When BaF4Ni (Cmc21) is measured, a = 4.159, b = 14.492, c = 5.808 Å (296 K, diffraction, on the paper's own axes). r2SCAN+U gives orthorhombic BaF₄Ni (space group Cmc2₁) a unit-cell parameter a of 4.171 Å, a unit-cell edge length b of 14.468 Å and a c lattice constant of 5.801 Å.
Experiment gives BiITe (P3m1) an electronic permittivity of 19 (in the basal plane). DFT (r2SCAN) predicts that trigonal BiITe (space group P3m1) has an ε_inf of 9.43.
When Pt2V (Immm) is measured, the volume is 14.39 Å³/atom (diffraction). DFT (PBE) gives MoPt2-type Pt₂V a volume of 15 Å^3/atom.
Measurements on HfN (Fm-3m) find a Debye temperature of 421 K (B1, calorimetric, computed per mole of metal atoms only, low-temperature specific heat). revTPSS predicts that rock-salt HfN (space group Fm-3m) has a compressional wave velocity v_p of 6.02 km/s, a transverse sound velocity v_t of 3.42 km/s and a Debye temp. of 493 K.
vdW-DF3-opt2 gives monoclinic KO₈W₂Yb (space group C2/c) a unit-cell parameter a of 10.648 Å, a unit-cell edge length b of 10.308 Å, a c lattice constant of 7.490 Å and an angle β between lattice vectors a and c of 130.69 degrees.
r2SCAN+D4 gives AlCCr₂ MAX phase (space group P6₃/mmc) a ΔE_f of -0.1 eV/atom.
DFT (r2SCAN) gives skutterudite As₃Ir a second-order elastic constant C66 of 91.4 GPa.
Measurements on SbSI (Pnma) find a band gap of 1.88 eV. HSE06+D3 predicts that paraelectric SbSI (space group Pnma) has a theoretical energy band gap of 2.2 eV.
Experiment gives IK (Fm-3m) a band gap of 6.2 eV (B1 (NaCl-type)). PBE0 gives cubic IK (space group Fm3̄m) (r2SCAN+rVV10 optimized structure) a theoretical E_g^dir of 5.72 eV.
HISS gives orthorhombic Bi₃CsSe₅ (space group Pnma) (r2SCAN+rVV10 optimized structure) a theoretical E_g^dir of 1.80 eV.
BLYP gives NASICON-type O₁₂P₃RbTi₂ a modulus of elasticity in shear (isotropic) of 56.5 GPa, an effective isotropic Young modulus Y of 145 GPa, a polycrystalline Poisson's ratio ν of 0.283, a second-order elastic constant C11 of 162 GPa, a second-order elastic constant C12 of 64.5 GPa and a second-order elastic constant C13 of 89.9 GPa.
Experimentally, CSnZr2 (P63/mmc) has a Young's modulus of 178 GPa (211 MAX phase). optB86b-vdW predicts that CSnZr₂ MAX phase has a modulus of elasticity in shear (isotropic) of 84.8 GPa, an effective isotropic Young modulus Y of 211 GPa, a polycrystalline Poisson's ratio ν of 0.243, a second-order elastic constant C11 of 235 GPa, a second-order elastic constant C12 of 68.3 GPa and a second-order elastic constant C13 of 95.0 GPa.
r2SCAN+rVV10 gives rhombohedral BiFeO₃ a ΔE_f of -1.5 eV/atom.
PBE+D3 predicts that antifluorite GeMg₂ has a volume of 21 Å^3/atom.
In the lab, PbTe3Tl4 (I4/mcm) shows a band gap of 0.19 eV (tetragonal, single crystal, ellipsometry / UV-vis diffuse reflectance). r2SCAN with spin-orbit coupling gives tetragonal PbTe₃Tl₄ (space group I4/mcm) (r2SCAN+rVV10 optimized structure) a theoretical energy band gap of 0.1 eV.
PBE0 gives orthorhombic K₄Nb₂S₁₁ (space group Pca2₁) a theoretical E_g^dir of 3.05 eV.